First-principles data

We ran DFT-r2SCAN on Pt substituting for Nb in NbO (Pm-3m) (1 in 12) and found that its unit-cell edge length a is 4.252 Å, its avg. dopant–NN distance (4 neighbors) is 2.453 Å and its per-atom volume change ΔV/V0 is 2.457 %. We ran DFT-HSE06 on the point defect Cl(Br) (next to 1 Mn) in Rb2MnBr4 (I4/mmm, tetragonal) (1/16 substitution) and found that its calculated widest gap in the density of states around EF is 4.526 eV, its calculated energy separation between the highest filled and lowest empty states is 4.526 eV, its net spin magnetization integrated over the cell is 0.000 μB and its highest spin magnetic moment among all atomic sites is 4.628 μB. When a (110)-oriented Ni2AuCu surface (P4mm, tetragonal) (7.7-Å-thick slab) is calculated with HSEsol (remark: doubtful: it includes the strain energy of another functional's geometry), the surface energy per unit area is 1.1 J m-2. When Zn4SbPN6 (Cm, monoclinic) is calculated with WC, the hole eff. mass (directional harmonic avg.) is 0.847 m₀ and the ΔH_mix relative to Zn2PN3 (Cmc21) and Zn2SbN3 (Cmc21) is 20.23 meV atom⁻¹. When a (010)-oriented Mg2GeSiO6 surface (P21/c, monoclinic) (5.0-Å-thick slab) is calculated with DFT-PBEsol, the CBM depth below vacuum is 3.4 eV. We ran vdW-DF2 on Ta substituting for Sr in SrCa2Pt9 (R-3m) (1 in 4) (remark: doubtful: it includes the strain energy of another functional's geometry) and found that its energy of substitution is 2.4 eV. We ran DFT-PBEsol on MnFe3Pt2Al6 (I4mm, tetragonal) and found that its atomic volume is 12 Å³ per atom. When a (110)-oriented tin monoselenide surface (I4/m, tetragonal) (12.1-Å-thick slab) is calculated with DFT-PBEsol, the ionization potential is 5.3 eV. In the lab, SnSe (orthorhombic (GeS-type, Pnma)) shows an ionisation energy of 4.92 eV ((100) face, XPS secondary cut-off). When the point defect Ni(Nb) in 1T-niobium diselenide (1/9 substitution) is calculated with DFT-r2SCAN (remark: doubtful: it includes the strain energy of another functional's geometry), the energy of substitution is 2.4 eV. We ran DFT-HSE06 on LaY3Lu4O12 (Pm, monoclinic) and found that its calculated Eg is 6.3 eV. When a (10-10)-oriented gallium fluoride surface (R-3c, rhombohedral) (5.8-Å-thick slab) is calculated with HISS, the CBM depth below vacuum is 4.7 eV. When the point defect Cd(Si) in strontium metasilicate (Pm-3m, cubic) (1/8 substitution) is calculated with MS0, the net spin magnetization integrated over the cell is 2.002 μB and the highest spin magnetic moment among all atomic sites is 0.439 μB. When Sn substituting for Ga (4-fold site) in Ba6Ga5N (R-3c) (1 in 10) is calculated with DFT-PBEsol (remark: doubtful: the average over energy may be far from the value at the Fermi level itself, and can even change the other way), the density of states N(E) averaged over approximately EF ± 0.4 eV is 0.467 states/eV per atom. When AlGa2Si3P3 (Cm, monoclinic) is calculated with DFT-r2SCAN, the hole eff. mass (directional harmonic avg.) is 0.295 m₀ and the ΔH_mix relative to AlSiP (R3m) and GaSiP (R3m) is 1.399 meV atom⁻¹. We ran DFT-PBEsol on AuCuNi3Sn2 (Cm, monoclinic) and found that its Debye characteristic temperature from elastic data is 224.4 K. When Ir2Al3 (P-3m1, trigonal) is calculated with DFT (LDA), the density of states N(E) averaged over approximately EF ± 0.4 eV is 0.491 states/eV per atom.